WMnSr2O6 (P2_1/c), under biaxial strain of +1.6% in the (100) plane
functional: r2SCAN+rVV10
remark: not the ground state
cell volume per atom: 13.0 Å^3/atom
expt.: unstrained WMnSr2O6 (P21/c): volume = 12.92 Å³/atom (diffraction)

Al6GaP6Sb (R3m)
functional: DFT-PBEsol
formation energy per atom: -0.44 eV per atom

B5PAs3Sb (R3m)
functional: MACE-MPA-0 (machine-learned potential)
elastic constant C44: 61.48 GPa
Poisson's ratio (Voigt–Reuss–Hill average): 0.307
empirical Vickers hardness estimate: 10.59 GPa
longitudinal sound velocity vl (polycrystalline): 7.101 km/s
speed of sound (shear waves, polycrystal): 3.745 km/s
θD from elastic constants: 513.3 K

Li7Au2 (P-31m)
functional: MS2
remark: doubtful: it includes the strain energy of another functional's geometry
formation energy per atom: -0.24 eV per atom

TiSi2O6 (C2)
functional: rigid-ion Morse (force field)
cell volume per atom: 14.4 Å^3/atom

NbCrSr2O6 (Fm-3m), ferromagnetic (001) planes stacked antiferromagnetically
functional: DFT-PBEsol
largest local spin magnetic moment μ_spin: 2.498 μB
ΔE vs. ferromagnetic start: -98.50 meV per Cr atom

Mn2PtPdNi2 (P4/mmm), at 6 GPa
functional: vdW-DF-cx
magnetization M: 1.44 μB per atom

Mg2Si (Pnma), +1.6% uniaxial strain along [001]
functional: BEEF-vdW
average DOS within approximately ±0.4 eV of the Fermi level: 0.228 states/eV per atom
elastic strain energy: 1.805 meV per atom
σ (uniaxial, tension positive): 1.641 GPa

Ag3Au5Al6 (Amm2)
functional: DFT-PBEsol
average DOS within approximately ±0.4 eV of the Fermi level: 0.209 states/eV per atom

HgI (I4/mmm), -3% biaxial strain in the (001) plane, other dimensions held
functional: HSE06+D3
calculated lowest direct bandgap: 2.625 eV
elastic strain energy: 4.567 meV per atom
average in-plane normal stress (+ tensile, − compressive): -0.779 GPa

ordered Cd0.6Zn0.4Se0.4Te0.6 (R3m), shear strain of +6.75% between the [1-100] and [0001] directions
functional: WC
reciprocal of the direction-averaged inverse hole effective mass: 0.233 mₑ

Zn6SSeTe4 (Cm)
functional: DFT-PBEsol
formation energy per atom: -0.37 eV per atom